According to PET-MAD-S 1.6 (machine-learned potential), RbCaSb (space group P4/nmm, #129) has an average volume per atom of 40.8 Å^3/atom.

In experiments on Li2O (Fm-3m) at ambient pressure, the volume is 8.18 Å³/atom (diffraction). At the DFT-PBEsol level, antifluorite lithia (3 GPa) shows an average volume per atom of 7.8 Å^3/atom.